compound & space group & system & observed & method & remark & result \\
\hline
tetragonal LaB$_{12}$Si & P4/mmm & - & - & SevenNet-l3i5 (machine-learned potential) & - & elastic stiffness constant C$_{44}$ 12.51 GPa \\
hexagonal SiGa & P6$_3$mc & - & - & r²SCAN & - & atomic volume 21.2 Å³ per atom \\
tetragonal CoBe$_{12}$ & I4/mmm & (001) plane strained biaxially by -1.5% & - & PET-OMat-S (machine-learned potential) & - & atomic volume 7.8 Å³ per atom \\
orthorhombic Zn$_4$CuO$_5$ & Imm2 & - & - & MACE-MPA-0 (machine-learned potential) & without LO-TO splitting & highest phonon wavenumber at q = 0 (without LO–TO splitting) 484 cm^-1 \\
monoclinic ordered Ta$_{0.5}$Nb$_{0.5}$Al$_3$ & C2/m & (001) plane strained biaxially by +1.2% & - & PET-MAD-S 1.6 (machine-learned potential) & - & elastic strain energy 3.752 meV/atom; mean in-plane stress (negative in compression) 3.062 GPa \\
HfSiC2 & P3m1 & - & - & GW (G0W0 from PBE) & - & calculated band gap 1.56 eV \\
TaWS4 & P-6m2 & - & - & rev-vdW-DF2 & - & atomic volume 18.6 Å³ per atom \\
rhombohedral ordered Ge$_{0.7}$Si$_{0.3}$ & R3m & - & - & Tersoff (force field) & - & elastic stiffness constant C$_{44}$ 51.14 GPa \\
monoclinic ordered Cd$_{0.125}$Hg$_{0.25}$Zn$_{0.625}$Se & Pm & - & - & LDA & - & atomic volume 23.9 Å³ per atom \\
tetragonal Fe$_2$B & I4/mcm & - & volume = 9.24 Å³/atom (diffraction) & SevenNet-l3i5 (machine-learned potential) & - & atomic volume 9.0 Å³ per atom \\
rock-salt LuSe & Fm-3m & - & volume = 21.67 Å³/atom (diffraction) & PET-OMat-S (machine-learned potential) & - & atomic volume 22.4 Å³ per atom \\
monoclinic VNbTa$_2$O$_{10}$ & Pm & (100) plane strained biaxially by +2% & - & r²SCAN & - & unit-cell parameter a 3.878 Å; unit-cell edge length b 3.856 Å; lattice parameter c 12.95 Å; density 5.707 g/cc; average nearest-neighbor distance ⟨d$_{NN}$⟩ 1.858 Å; min. V–1NN distance 1.607 Å \\
Ba4PtO6 & R-3c & - & - & r²SCAN & doubtful: it includes the strain energy of another functional's geometry & E$_{form}$ -2.34 eV atom⁻¹ \\
ZrPtSi & F-43m & -0.5% biaxial strain in the (001) plane & - & PET-MAD-S 1.6+D3(BJ) (machine-learned potential) & without LO-TO splitting & highest phonon wavenumber at q = 0 (without LO–TO splitting) 285 cm^-1 \\
orthorhombic Al$_3$PAs$_2$ & Imm2 & - & - & r²SCAN & - & atomic volume 22.1 Å³ per atom \\
defect chalcopyrite Ga$_2$HgSe$_4$ & - & -0.75% [001] uniaxial strain & - & GGA-PBEsol & - & hole effective mass m$_h$* harmonically averaged over directions 0.210 m₀; elastic strain energy 0.145 meV/atom; uniaxial stress (+ tensile, − compressive) -0.223 GPa \\